DFT results

optB86b-vdW gives Zr3In2Ga (space group P4/mmm) a D(E) averaged from about 0.2 eV below to about 0.2 eV above E_F of 0.722 states/eV per atom. PBEsol predicts that LuF3 (space group Pm-3m) (-1.2% uniaxial strain along [001]) has a density of 5.014 g/cm^3, a mean nearest-neighbour distance of 2.121 Å, a minimum first-shell coordination distance d_min of F of 2.108 Å, a first-shell F bond distance (max.) of 2.134 Å and a mean ε_trans of 0.064 %. When unstrained LuF3 (orthorhombic, Pnma) is measured, the density is 8.3 g/cm³ (298 K). HSEsol predicts that Fe6Ga2N (iron gallium nitride) (space group P4/mmm, No. 123) has a calculated VBM–CBM gap of 0.00 eV. PBEsol predicts that D019 Ti3In (space group P6_3/mmc, No. 194) has a D(E) averaged from about 0.2 eV below to about 0.2 eV above E_F of 0.993 states/eV per atom. LDA gives Au2AlGaO4 (gold aluminum gallium oxide) (space group R-3m, No. 166) a volume of 11.2 Å³ per atom. MACE-MPA-0 (machine-learned potential) gives Sr2AuAsO6 (space group C2/m) (+1.5% biaxial strain in the (010) plane) a strain-induced change in total energy of 3.257 meV atom⁻¹ and an average in-plane stress (tensile positive) of 2.475 GPa. r2SCAN gives Ir2Co5Ni3 (space group P3m1) a D(E) averaged from about 0.2 eV below to about 0.2 eV above E_F of 0.898 states/eV per atom, a spin polarization near the Fermi level of -57.05 % and a highest spin moment of any atom of 2.040 μ_B. PBEsol+DMFT gives Nb4TiC3 (niobium titanium carbide) (space group P6_3/mmc, No. 194) (under an applied pressure of 16 GPa) a calculated VBM–CBM gap of 0.00 eV. PET-OMat-S (machine-learned potential) gives Y2Pt4CdGa (space group P-3m1) (remark: without LO-TO splitting) a highest optical phonon frequency at Γ of 182 cm^-1. HSE06 predicts that intermetallic MnCoPd2Fe8 (space group I4mm, No. 107) has a magnetization M of 2.53 μ_B/atom. HSE06 gives Pb3RuFe2O9 (lead ruthenium iron oxide) (space group P4/mmm, No. 123) a highest spin moment of any atom of 3.923 μ_B. PBEsol gives Ti4NbC3N2 (space group R-3m) a volume of 9.9 Å³ per atom. PET-OMat-S (machine-learned potential) gives intermetallic Ru3Ni2Al5 (space group P2/m, No. 10) a lowest q = 0 optical phonon frequency ν_opt (minus sign if imaginary) of 140.5 cm^-1. SOGGA gives PdNiSn4 (space group P4/mmm) a formation energy from the elements of -0.37 eV atom⁻¹. PBEsol predicts that CuGa2Te4 (space group I-42m) (started as Fmm2) has a bulk modulus B of 37 GPa. PET-OMat-S (machine-learned potential) predicts that ε-elemental iron (+3% [1-100] uniaxial strain, lateral dimensions fixed) has a strain-induced change in total energy of 9.682 meV atom⁻¹ and a uniaxial stress (+ tensile, − compressive) of 9.898 GPa. r2SCAN+D3(BJ) gives C28H18N2O2 (space group P2_1/c, No. 14) (under an applied pressure of 4.5 GPa) (remark: without LO-TO splitting) a highest optical phonon frequency at Γ of 3514 cm^-1. In the lab, C28H18N2O2 (P21/c) at ambient pressure shows a highest zone-centre phonon of 3376 cm⁻¹ (powder, infrared absorption in KBr). PBEsol predicts that ScAu3O6 (scandium gold oxide) (space group P-1, No. 2) (remark: doubtful) has a mean high-frequency relative permittivity of 7.260 and a long-wavelength index of refraction (isotropic average) of 2.694. r2SCAN gives BaSrAl2F10 (barium strontium aluminum fluoride) (space group C2, No. 5) a volume of 15.4 Å³ per atom. M06-SX predicts that 2H-barium nickel trioxide (under biaxial strain of +2% in the (0001) plane) has a calculated VBM–CBM gap of 3.79 eV. PBEsol gives Hf3Zr3N2 (hafnium zirconium nitride) (space group R32, No. 155) (under an applied pressure of 6 GPa) a volume of 16.6 Å³ per atom. LDA gives ZnAuSb (zinc gold antimonide) (space group P6_3mc, No. 186) a D(E) averaged from about 0.2 eV below to about 0.2 eV above E_F of 0.385 states/eV per atom. SevenNet-l3i5 (machine-learned potential) predicts that Ge5Si2 (space group R3m, No. 160) has a volume of 22.7 Å³ per atom. HSE06 predicts that intermetallic Li8Cu (space group I4/mmm, No. 139) has a D(E) averaged from about 0.2 eV below to about 0.2 eV above E_F of 0.378 states/eV per atom.